Computed values

Crystal & Space group & Case & Method & Result & lab value \\
\hline
Na2Bi & Immm & - & r2SCAN+rVV10 & net magnetic moment μ 0.00 μB/atom & - \\
trigonal Ag$_3$SiTe$_3$ & P$\bar{3}$, trigonal & - & r2SCAN+rVV10 & elastic shear modulus 13 GPa; Young's modulus 34 GPa & - \\
hexagonal AlTa$_2$CS$_2$ & P6$_3$/mmc, hexagonal & - & r2SCAN+rVV10 & mean atomic volume 14.5 Å^3/atom & - \\
Zr2Si2SbSe & P4/nmm & - & r2SCAN & ΔE$_f$ -0.92 eV per atom & - \\
hexagonal Ba$_3$GaN$_3$ & P6$_3$/m, hexagonal & (0001) surface plane & r2SCAN & surface energy γ 0.43 J/m² & - \\
rhombohedral Ta$_2$MnCo$_3$ & R$\bar{3}$m, rhombohedral & (10$\bar{1}$1) surface plane & r2SCAN & surface energy γ 2.80 J/m² & - \\
ScNbO4 & C2/m & - & r2SCAN & surface energy weighted by Wulff facet area fractions 0.78 J/m²; proportion of the equilibrium particle surface occupied by the dominant facet type 41 %; ECS flatness 1.02; elongation of the equilibrium crystal habit 1.25; Wadell sphericity of the Wulff polyhedron 0.83; nanoparticle formation energy (size 5 nm) -3.254 eV per atom & - \\
Cu3PSe4 & Pmn21 & - & HSE06 & calculated direct gap E$_g$^dir 1.08 eV; calculated SOC-corrected band gap 1.03 eV & optical gap = 1.4 eV (at room temperature, by diffuse reflectance, on a powder), band gap = 1.35 eV (optical band gap) \\
rhombohedral Ca$_4$HfZr$_3$S$_{12}$ & R3, rhombohedral & - & r2SCAN & elastic shear modulus 27 GPa; Young's modulus 71 GPa & - \\
Hf2OsTl & P4/mmm & (103) surface & r2SCAN & surface energy γ 1.38 J/m² & - \\
cubic Pd$_2$ZnSi & Fm$\bar{3}$m, cubic & - & r2SCAN & calculated electronic band gap 0.00 eV & - \\
tetragonal CaGd$_2$O$_3$ & I4/mmm, tetragonal & (1 1 0) surface plane & r2SCAN & surface energy γ 0.92 J/m² & - \\